{"compound": "GdTiO3", "space_group": "Pnma", "system": "(100) surface, 5.6 Å film", "method": "PBEsol", "workfunction [eV]": 2.97}
{"compound": "plumboselite (Pb3SeO5)", "space_group": "Cmc21", "system": "In substituting for Se, 1 in 4", "method": "rVV10", "total spin moment per cell [Bohr magnetons]": 1, "largest local magnetic moment (spin contribution) [Bohr magnetons]": 0.260}
{"compound": "1T-titanium(IV) selenide", "space_group": "P-3m1", "method": "rev-vdW-DF2", "volume per atom [Å^3/atom]": 21.5, "experiment": "volume 21.80 Å³/atom (diffraction)"}
{"compound": "WTaS2Se2", "system": "Sb atom occupying a Se lattice site (SbSe) (next to 1 Ta and 2 W) in a sheet, 1 in 12", "method": "LDA", "remark": "doubtful: it includes the strain energy of another functional's geometry", "ΔE_sub [eV]": 1.78}